Computed values

crystal, space group, theory, average volume per atom [Å3/atom], lab value
Na3RhTi2S6, No. 12, r2SCAN, 18, -
Ni6GaAs, P4/mmm, r2SCAN, 11, -
Ba2MnAlS5, No. 36, r²SCAN+rVV10, 24, -
Mg2AgGa, P4/mmm, r2SCAN, 18, -
C8HN4O2Rb, P21/c, r²SCAN+rVV10, 13, -
Ni3Al4, No. 230, r2SCAN, 13, -
Pb2SiO4, C2/c, r2SCAN, 16, Pb2SiO4 (C2): volume 16.01 Å³/atom (diffraction)
TlHF3, C2/c, r2SCAN, 13, -